First-principles data

DFT-HSE06 gives orthorhombic Si2Ge3C in Imm2 (+1.5% shear strain between [010] and [100]) (remark: doubtful) a computed bandgap energy of 0.26 eV.
Measurements on CuBS2 (I-42d) find an optical gap of 3.61 eV (at an unstated temperature, by diffuse reflectance, on a powder). HISS predicts that chalcopyrite CuBS2 has a computed bandgap energy of 3.23 eV.
B1WC predicts that monoclinic GaAlS3 in Cc has a computed bandgap energy of 3.30 eV.
DFT-HSE06 predicts that orthorhombic TaAs in Immm (on the lattice of TaSi) has a computed bandgap energy of 0.00 eV.